Computed values

According to PBEsol, rubidium on the potassium site in monoclinic NbBi₂KO₆ (C2/c, no. 15) (substituted fraction x = 1/4) has a theoretical widest gap near the Fermi level of 2.173 eV and a theoretical gap between filled and empty levels of 2.173 eV.
According to HSE06, the neutral Se_S defect (site 3 of 3) in Zn6S5Se (C2) (calculated in a cell of 36 atoms) has a theoretical widest gap near the Fermi level of 3.027 eV and a theoretical gap between filled and empty levels of 3.027 eV.
At the PBEsol level, a neutral Al vacancy in Ga5AlP4Sb2 (Pmm2) (48-atom cell) shows a theoretical widest gap near the Fermi level of 0.430 eV and a theoretical gap between filled and empty levels of 0.000 eV.
At the r2SCAN level, the Al_Sn defect in stannite Cu2CdSnSe4 (1 out of 4) shows a theoretical widest gap near the Fermi level of 0.403 eV and a theoretical gap between filled and empty levels of 0.000 eV. As measured, undoped Cu2CdSnSe4 (I-42m) has a band gap of 0.9 eV.
According to Hartree-Fock, the neutral Cu_i defect in RaCoO6At (P312) (calculated in a cell of 27 atoms) has a theoretical widest gap near the Fermi level of 3.942 eV and a theoretical gap between filled and empty levels of 0.000 eV.
At the HSE06 level, the neutral v_S defect (site 4 of 4) in KLaGeS4 (P21) (calculated in a cell of 28 atoms) shows a theoretical widest gap near the Fermi level of 3.168 eV and a theoretical gap between filled and empty levels of 3.168 eV. When undoped KLaGeS4 (monoclinic, P21) is measured, the band gap is 3.4 eV.
According to HSE06, a neutral Se vacancy (site 2 of 3) in MgZn7S5Se3 (P3m1) (48-atom cell) has a theoretical widest gap near the Fermi level of 2.459 eV and a theoretical gap between filled and empty levels of 2.459 eV.
At the DD-r2SCANH level, the S_I defect in gamma-H4NI (1 out of 8) (remark: doubtful) shows a theoretical widest gap near the Fermi level of 3.772 eV.
At the r2SCAN level, In4GaAl3N8 (Pm) shows a theoretical widest gap near the Fermi level of 1.326 eV and a theoretical gap between filled and empty levels of 1.326 eV.
According to HSE06, the neutral v_Gd defect in KGdS2 (R-3m) (calculated in a cell of 28 atoms) has a theoretical widest gap near the Fermi level of 2.754 eV, a net spin moment of the cell of 39 μB and a largest spin moment on one atom of 7.016 μB. As measured, KGdS2 (R-3m) has an optical gap of 3.76 eV (at room temperature, from photoluminescence excitation spectra, on an Eu-doped single crystal).
According to N12, the neutral v_O defect (site 1 of 5) in Ba2NiTe4O10Cl2 (P-1) (calculated in a cell of 38 atoms) (remark: doubtful) has a theoretical widest gap near the Fermi level of 0.769 eV.
At the HSE06 level, the Rh_Cu defect in 2H-CuAlO2 (12.5% Rh substitution) shows a theoretical widest gap near the Fermi level of 1.157 eV and a theoretical gap between filled and empty levels of 0.800 eV.